HfZn3 [No. 63] by r²SCAN -> bulk modulus K 121 GPa
LuVBi2 [No. 166] by r2SCAN+rVV10 -> formation energy -0.32 eV atom⁻¹
AgCuNi2Fe2O4(BO3)2 [Pbam] by r2SCAN+U -> formation energy -1.57 eV atom⁻¹
ZrTi2NbVN5 [No. 160], spin-restricted by r²SCAN -> formation energy -1.58 eV atom⁻¹
InVO4 [No. 12] by r²SCAN -> calculated bandgap 1.65 eV
ScFe2Ge [No. 194] by r²SCAN -> calculated bandgap 0.00 eV
MnCo3 [No. 225] by r²SCAN -> bulk modulus K 185 GPa
Zn3(PO4)2 [No. 14] by r²SCAN -> calculated density 4.45 g/cc, signed distance to the hull of all other phases (positive above) 21 meV per atom, E_coh 4.72 eV atom⁻¹ [experiment: Zn3(PO4)2 (monoclinic): density 4 g/cm³ (288 K)]
(001) Mo16Co13Si19 surface [No. 38], spin-restricted by r²SCAN -> E_surf 2.49 J/m^2
InTiO [No. 2] by r²SCAN (remark: the magnetic order is undecided) -> maximum local magnetic moment 0.15 μB, spontaneous magnetization 0.00 T, magnitude of the spin polarization at the Fermi level 9 %, min(E_non-FM) − E_FM 0.0 meV per magnetic atom
Cs4RbAu4 [No. 87] by r²SCAN -> formation energy -0.28 eV atom⁻¹
Zr3Si [No. 82], spin-restricted by r²SCAN -> V/N 20.7 Å³/atom
MnTh2CN2 [Immm] by r²SCAN -> V/N 14.8 Å³/atom
Mn4SiTe2 [I4/mmm] by r2SCAN+rVV10 -> maximum local magnetic moment 3.94 μB, spontaneous magnetization 0.00 T
Co6Ni4Pd3Cu11 [No. 139] by r²SCAN (remark: the magnetic order is undecided) -> net magnetization 0.57 μB per atom
Li2Sr2O3 [No. 139] by r²SCAN -> calculated smallest direct band-gap energy E_g,dir 3.68 eV
Mn2Ni2GeSb [I-42d] by r²SCAN -> calculated bandgap 0.00 eV
SmPtGeBr7 [No. 11] by PET-OMat, harmonic, on a structure that the potential relaxed and DFT didn't -> wavenumber of the lowest-lying q = 0 optical phonon computed with an ML potential (negative for an unstable mode) -6 cm-1, MLIP highest zone-center phonon frequency without the non-analytical correction 307 cm-1, MLIP-predicted frequency of the softest cell-doubling mode (negative for an unstable mode) -5 cm-1, phonon ω_max (MLIP) 307 cm-1
Sr4Y4Mn2Fe3Zr3O24 [No. 9] by HSE -> formation energy -2.91 eV atom⁻¹
Al2WO6 [No. 162], temperature: 1600 by PET-MAD, by classical dynamics at 300 K -> linear expansion coefficient α at 300 K from uMLIP molecular dynamics 8.4 10⁻⁶/K
RhSCl [No. 156] by AMSET (on r2SCAN's bands) -> μ_n in the cell 18.1 cm² V⁻¹ s⁻¹, hole mobility in the cell 9.2 cm² V⁻¹ s⁻¹
beta-BaB2O4 by r²SCAN -> V/N 13.8 Å³/atom [experiment: volume 13.85 Å³/atom (173 K, diffraction)]
LiSc2O3 [Cmcm] by the RPA on formation and cohesion (on r2SCAN's orbitals) -> E_f (RPA) -3.19 eV atom⁻¹, cohesive energy E_coh from ACFDT-RPA 5.97 eV atom⁻¹
(0001) Pd2SnF12 surface [No. 148] by r²SCAN -> valence band maximum below the vacuum level 10.23 eV
LiBaLa5Mo2Tc3O18 [P1] by HSE -> maximum local magnetic moment 1.65 μB, spontaneous magnetization 0.09 T, min(E_non-FM) − E_FM -198 meV per magnetic atom
ReMn3Al2Ge2 [No. 115] by r²SCAN -> calculated density 8.18 g/cc, signed distance to the hull of all other phases (positive above) 164 meV per atom, E_coh 4.11 eV atom⁻¹, D(E_F) 0.34 per eV per atom
BaCa2O3 [C2/m] by r²SCAN -> calculated density 4.52 g/cc, signed distance to the hull of all other phases (positive above) 73 meV per atom, E_coh 5.45 eV atom⁻¹
Ge13Si4 [No. 227], spin-restricted by r²SCAN -> calculated density 4.07 g/cc, E_coh 4.01 eV atom⁻¹
GaRuO4 [No. 13] by r²SCAN -> formation energy -1.45 eV atom⁻¹
cuprite-type Ag2O by r²SCAN -> calculated density 7.15 g/cc, E_coh 3.01 eV atom⁻¹ [experiment: density 7.22 g/cm³ (cubic, 298 K), cohesive energy 849.32 kJ/mol, or 2.9342 eV per atom (enthalpy of atomisation at 298.15 K)]
MgTi2V2N5 [No. 12] by r²SCAN -> bulk modulus K 254 GPa
In2Se3 [No. 160] by DD-RSH-CAM with spin-orbit coupling -> calculated DD-RSH-CAM direct–fundamental gap difference E_g,dir − E_g 0.05 eV